[evGW0] rhombohedral AgAsSe2 (space group R-3m), on the r2SCAN structure: computed VBM–CBM gap = 0.4 eV [measured: AgAsSe2 (rocksalt (B1), Fm-3m): band gap 0.9 eV]
[HSE06] monoclinic K8Br4Cl3 (space group C2/m): computed VBM–CBM gap = 0.8 eV
[G0W0@r2SCAN] sulvanite NbCu3S4, on the r2SCAN structure: computed VBM–CBM gap = 2.8 eV
[G0W0@r2SCAN] Ag5SbS4 (space group Cmc21), on the r2SCAN structure: computed VBM–CBM gap = 1.6 eV [measured: band gap 1.62 eV (stephanite, powder, diffuse reflectance spectroscopy)]
[HSE06] Ba2NiRuO6 (space group R-3m): computed VBM–CBM gap = 0.8 eV
[HSE06] triclinic RuAg2KBr8 (space group P-1): computed VBM–CBM gap = 0.1 eV
[HSE06] trigonal RuScSrO6 (space group P312): computed VBM–CBM gap = 1.1 eV
[HSE06] monoclinic Fe2CaCsCl8 (space group C2/m): computed VBM–CBM gap = 0.2 eV
[GW (G0W0@r2SCAN)] Cu4CdZnSn2S8 (space group P-42m): computed VBM–CBM gap = 0.9 eV
[GW (G0W0@r2SCAN)] monoclinic In2ZnAg2S5 (space group Cm): computed VBM–CBM gap = 1.5 eV
[G0W0@r2SCAN] cubic TiCu3LiS4 (space group P-43m), on the r2SCAN structure: computed VBM–CBM gap = 2.7 eV [measured: band gap 2.23 eV (powder, diffuse reflectance)]
[G0W0@r2SCAN] chalcopyrite InCuS2, on the r2SCAN structure: computed VBM–CBM gap = 1.0 eV [measured: band gap 1.53 eV (chalcopyrite)]
[GW (G0W0@HSE06)] monoclinic CuBi5S8 (space group C2): computed VBM–CBM gap = 0.8 eV
[G0W0@r2SCAN, plus r2SCAN's shift by spin-orbit coupling] CuNb3O8 (space group P21/c), on the r2SCAN structure: computed VBM–CBM gap = 1.2 eV [measured: band gap 1.3 eV (300 K)]
[HSE06] Li2IrO3 (space group P-1): computed VBM–CBM gap = 1.6 eV [measured: Li2IrO3 (C2/m): band gap 0.34 eV (optical conductivity onset)]
[GW (G0W0@r2SCAN)] LaSeF (space group P63/mmc): computed VBM–CBM gap = 3.2 eV [measured: band gap 2.81 eV (powder, diffuse reflectance)]
[G0W0@HSE06] filled skutterudite CeFe4P12 (space group Im-3), on the r2SCAN structure: computed VBM–CBM gap = 0.5 eV [measured: band gap 0.13 eV (filled skutterudite, single crystal, fit to activated behaviour)]
[HSE06] Ru0.067Zn0.933Se (space group F-43m), random substitutional alloy: computed VBM–CBM gap = 0.7 eV
[HSE06] orthorhombic Np2KSe6 (space group Immm): computed VBM–CBM gap = 0.2 eV
[GW (G0W0@r2SCAN)] tetragonal PaNa3F8 (space group I4/mmm): computed VBM–CBM gap = 8.9 eV
[GW (G0W0@r2SCAN)] orthorhombic TaCuS3 (space group Pnma): computed VBM–CBM gap = 1.2 eV [measured: band gap 1.24 eV (photoluminescence)]
[HSE06] monoclinic TaNpCe2N6 (space group P21/c): computed VBM–CBM gap = 0.6 eV
[HSE06] cubic ZnNaK2F6 (space group Fm-3m): computed VBM–CBM gap = 1.0 eV
[HSE06] triclinic OsFe2Cl8 (space group P-1): computed VBM–CBM gap = 1.3 eV